Al3As2PO12 [C2] by HSE06@PBE -> theoretical E$_{gap}$ 6.04 eV
face-centered cubic Pd, (111) facet, 9.1 Å thick film by GGA-PBE -> work function Φ 5.28 eV [experiment: work function 5.55 eV ((111) face)]
Hf2ZrN2 [P2/m] by GGA-PBE -> DOS near E$_F$ (about ±0.4 eV) 0.388 states/eV per atom
AlAsGa$_5$P$_5$ [No. 6], point defect Sn$_{Ga}$ (site 1 of 5), 1 in every 10 substituted by GGA-PBE (remark: doubtful: it includes the strain energy of another functional's geometry) -> substitution energy E$_{sub}$ 1.60 eV
CGe$_3$ [No. 160], point defect P$_{Ge}$ (site 9 of 12), with 2.78% phosphorus by GFN1-xTB (tight binding) -> DOS near E$_F$ (about ±0.4 eV) 0.170 states/eV per atom
GaSe [P-6m2], sheet, 2 layers by HSE06@PBE -> theoretical E$_{gap}$ 2.20 eV [experiment: GaSe (single tetralayer (Se-Ga-Ga-Se), P-6m2): optical gap 3.3 eV (monolayer, cathodoluminescence)]
CN$_3$NbTi$_3$ [No. 160], point defect O$_{N}$ (site 2 of 3), with 8.33% oxygen by GGA-PBE -> lattice constant a 3.053 angstrom, unit cell dimension c 29.96 angstrom, average nearest-neighbor distance at the 6-coordinate dopant site 2.220 angstrom, relative variation of the volume per atom 0.302 %
Ga$_3$InS$_2$Se$_2$ [No. 156], point defect Br$_{Se}$ (site 1 of 2), with 12.5% bromine by PBE+D3(BJ) (remark: doubtful) -> unit cell dimension c 15.77 angstrom